{"formula": "Cs2AuN3", "sg": "P4/mmm", "xc": "r²SCAN+rVV10", "calculated energy band gap [eV]": 2.25}
{"formula": "AlZrF7", "sg": "Cmme", "xc": "HSE06", "calculated energy band gap [eV]": 7.78}
{"formula": "marcasite-type osmium diantimonide", "xc": "DD-r²SCANH with spin-orbit coupling", "calculated energy band gap [eV]": 0.82, "observed": "band gap = 0.21 eV (powder, 298 K, diffuse reflectance)"}
{"formula": "Rb5W2ReO12", "sg": "P2_1/m", "xc": "r2SCAN", "calculated energy band gap [eV]": 3.57}
{"formula": "Tl3V5O14", "sg": "P31m", "xc": "HSE06", "calculated energy band gap [eV]": 3.20}
{"formula": "zirconyl sulfate (ZrO(SO4))", "sg": "I-4m2", "xc": "r2SCAN", "calculated energy band gap [eV]": 4.11}
{"formula": "KLiBe2F6", "sg": "P1", "xc": "HSE06", "calculated energy band gap [eV]": 9.99}
{"formula": "praseodymium(III) oxide (Pr2O3)", "sg": "P-4m2", "xc": "HSE06", "remark": "4f levels left out", "calculated energy band gap [eV]": 2.99, "observed": "Pr2O3 (P-3m1): band gap = 3.5 eV (optical spectra)"}
{"formula": "Li8Ta2O5F4", "sg": "P2/m", "xc": "HSE06", "calculated energy band gap [eV]": 2.92}
{"formula": "lithium bismuthate (LiBiO3)", "sg": "R3c", "xc": "r2SCAN", "calculated energy band gap [eV]": 1.11, "observed": "LiBiO3 (Pccn): optical gap = 1.7 eV (diffuse reflectance)"}
{"formula": "rhombohedral yttrium oxyfluoride", "xc": "HSE06", "calculated energy band gap [eV]": 6.65, "observed": "band gap = 7.2 eV (powder)"}
{"formula": "lutetium disilicide (LuSi2)", "sg": "P6/mmm", "xc": "r²SCAN+rVV10", "calculated energy band gap [eV]": 0.00}
{"formula": "Sr2CaCl6", "sg": "P-62m", "xc": "HSE06", "calculated energy band gap [eV]": 5.89}
{"formula": "2H-tungsten diselenide", "sg": "P6_3/mmc", "xc": "r²SCAN+D4", "calculated energy band gap [eV]": 1.17, "observed": "band gap = 1.2 eV (indirect)"}
{"formula": "cadmium orthosilicate (Cd2SiO4)", "sg": "I4/mmm", "xc": "HSE06", "calculated energy band gap [eV]": 2.39}
{"formula": "Na2Li2HfTe4", "sg": "C2/m", "xc": "HSE06", "calculated energy band gap [eV]": 1.10}